1. SiGe (Pmma): HSE06@PBE calculated maximum gap around the Fermi energy 0.910 eV, calculated energy gap between occupied and unoccupied states 0.910 eV [observed: Si0.5Ge0.5 (alloy, amorphous): optical gap = 1.45 eV (film, hydrogenated a-Si,Ge:H, about 50 at.% Ge, glow discharge, Tauc plot)]
2. SnSi7C8 (Cm), B substituting for C (site 3 of 8), 1 in 16: GFN1-xTB (tight binding) calculated maximum gap around the Fermi energy 1.697 eV, calculated energy gap between occupied and unoccupied states 0.000 eV
3. WMoSeTe3 (P3m1), neutral Li interstitial, 24-atom cell: DFT (LDA) calculated maximum gap around the Fermi energy 0.676 eV, calculated energy gap between occupied and unoccupied states 0.000 eV
4. YGa₂N₃ (P3m1), Zn_Ga defect (site 2 of 2), site fraction 1/8: PBEsol+U calculated maximum gap around the Fermi energy 1.139 eV, calculated energy gap between occupied and unoccupied states 0.000 eV
5. GaN (gallium nitride): PBE+D3 calculated maximum gap around the Fermi energy 2.006 eV, calculated energy gap between occupied and unoccupied states 2.006 eV [observed: band gap = 3.51 eV (wurtzite, 2 K)]
6. GeSiN₂O (Cm), -1.5% biaxial strain in the (001) plane, indexed on the ordered cell: PBE0+D3(BJ)-ATM calculated maximum gap around the Fermi energy 6.042 eV, calculated energy gap between occupied and unoccupied states 6.042 eV
7. hexagonal tungsten(VI) oxide (P6/mmm), Ta_W defect, Ta doping level: 11.1%: DFT-PBE calculated maximum gap around the Fermi energy 0.699 eV, calculated energy gap between occupied and unoccupied states 0.000 eV [observed: WO3 (P6/mmm): band gap = 2.81 eV (nanostructure, UV-vis diffuse reflectance)]
8. Si3Sn (P-4m2), under +1.6% of biaxial strain in the (001) plane: revPBE calculated maximum gap around the Fermi energy 0.425 eV, calculated energy gap between occupied and unoccupied states 0.425 eV